{"formula": "WPdNi4", "sg": "F-43m", "case": "neutral Ni-on-Pd antisite, 24-atom cell, from the pure elements", "xc": "rVV10", "E_f [eV]": 0.39}
{"formula": "FeSb2O6", "sg": "P42/mnm", "case": "(100) face, slab thickness = 4.7 Å", "xc": "DFT-PBEsol", "mean density of states in a window of roughly ±0.2 eV centred on E_F [states/eV per atom]": 0.183, "spin polarization near the Fermi level [%]": -48.73}
{"formula": "ordered MoS0.5Se0.5Te", "case": "Bi incorporated on the Se sublattice in a sheet, sublattice concentration 1/6", "xc": "HSE12", "remark": "doubtful", "computed largest energy gap near the Fermi level [eV]": 0.869, "computed energy separation between the highest filled and lowest empty states [eV]": 0.869}
{"formula": "MnSb2O6", "sg": "P-31m", "xc": "r²SCAN+rVV10", "largest single-site spin moment (m_max) [μB]": 4.487, "observed": "MnSb2O6 (trigonal chiral P321): ordered moment 4.6 μB (for Mn, 2.6 K, neutron powder diffraction)"}
{"formula": "Cu3Au-type Ir3Ti", "case": "Hf incorporated on the Ti sublattice, sublattice concentration 1/8", "xc": "DFT-r2SCAN", "a-axis lattice constant [Å]": 3.863, "mean dopant–neighbour distance over the 12 closest atoms [Å]": 2.769, "volume change per atom [%]": 0.943}
{"formula": "Zn2AgY3", "sg": "P4/mmm", "xc": "r²SCAN+D3(BJ)", "computed band gap E_g [eV]": 0.00}
{"formula": "NiCoAs", "sg": "P-62m", "case": "neutral missing Co atom, 27-atom cell, chemical potentials of the pure elements", "xc": "DFT-PBEsol", "E_f [eV]": -0.11}
{"formula": "NiCN2", "sg": "Cmcm", "case": "neutral Ni vacancy, 32-atom cell, from the pure elements", "xc": "DFT-HSE06", "remark": "doubtful: it includes the strain energy of another functional's geometry", "E_f [eV]": 4.44}
{"formula": "HgPH3", "sg": "P21/m", "case": "2D sheet, layer count 2", "xc": "HISS+SOC", "CBM depth below vacuum [eV]": 2.79}
{"formula": "AlTa2C", "sg": "R3m", "xc": "SevenNet-l3i5 (machine-learned potential)", "remark": "without LO-TO splitting", "highest phonon wavenumber at q = 0 (without LO–TO splitting) [cm⁻¹]": 620}
{"formula": "In6N3PAs2", "sg": "P31m", "case": "(10-10) surface, 11.5 Å film", "xc": "DFT (LDA)", "remark": "doubtful: it includes the strain energy of another functional's geometry", "surface formation energy [J m-2]": 0.30}
{"formula": "TaSi", "sg": "P213", "xc": "WC", "remark": "doubtful: it includes the strain energy of another functional's geometry", "ΔH_f [eV per atom]": -0.50}